Formula & Symmetry & Case & measured & Theory & Remark & Result \\
\hline
RuAl$_5$ & P4/mmm, No. 123 & - & - & r²SCAN & - & bulk modulus 112 GPa \\
Cu4Ge2TeSSe4 & #8 & ε_biax = -2% in the (010) plane & - & HSE06 & - & volume 21.6 Å³ per atom \\
SnSeS & P$\bar{4}$m2, No. 115 & - & SnSeS (alloy, P-3m1): band gap = 1.59 eV (nanostructure, diffuse reflectance) & rMGGAC & - & calculated band gap 1.12 eV \\
Pt$_2$Co$_3$Rh & Pmm2, No. 25 & - & - & MACE-MPA-0 (machine-learned potential) & - & formation energy -0.02 eV per atom \\
Ni2CuIn & Fm-3m & - & - & GGA-PBEsol & without LO-TO splitting & highest zone-center phonon 236 cm⁻¹ \\
Ba$_2$MgSeO$_6$ & Fm$\bar{3}$m, No. 225 & under biaxial strain of -1.2% in the (001) plane & - & LDA & - & calculated band gap 1.00 eV \\
Cs$_2$NiTeO$_6$ & P$\bar{3}$m1, No. 164 & pressurized to 12 GPa & - & SG4 & - & volume 14.6 Å³ per atom \\
FePd$_2$Cu & I4/mmm, No. 139 & up-down-up-down spin configuration & - & WC & - & largest spin moment on one atom 3.190 μB; energy relative to the parallel start 139.6 meV per Fe atom \\
YBa$_2$Au$_3$O$_6$ & P4/mmm, No. 123 & in the unit cell of YBa$_2$Cu$_3$O$_6$ & - & r²SCAN & - & mean distance to the nearest neighbour 2.113 Å; mean distance from the Au site to its first shell of neighbours 1.944 Å \\
Hf3Zr3GeSi2 & P-62m & - & - & PET-OMat-S (machine-learned potential) & - & volume 19.6 Å³ per atom \\
La$_4$Zn$_3$Cu & Pmm2, No. 25 & - & - & PET-OMat-S (machine-learned potential) & - & volume 26.5 Å³ per atom \\
ordered In$_{0.75}$Ga$_{0.25}$Te & Pmmm, No. 47 & uniaxial [010] strain of -2.4% & - & GGA-PBEsol & - & volume 27.8 Å³ per atom \\
La$_2$Rh$_4$FeSb$_3$ & P$\bar{4}$m2, No. 115 & in the unit cell of La$_2$Rh$_4$FeAs$_3$ & - & r²SCAN & - & magnetic moment 0.30 μB per atom \\
YbFeIn$_2$ & Cmcm, No. 63 & - & - & r²SCAN & - & volume 21.9 Å³ per atom \\
TiCu$_2$Al & P6$_3$/mmc, No. 194 & under biaxial strain of -0.75% in the (0001) plane & unstrained TiCu2Al (Fm-3m): volume = 13.66 Å³/atom (diffraction) & PET-OMat-S (machine-learned potential) & - & volume 14.0 Å³ per atom \\
Sr$_3$Bi$_2$O$_8$ & R$\bar{3}$m, No. 166 & - & - & GW (G0W0 from PBE) & - & calculated band gap 3.07 eV \\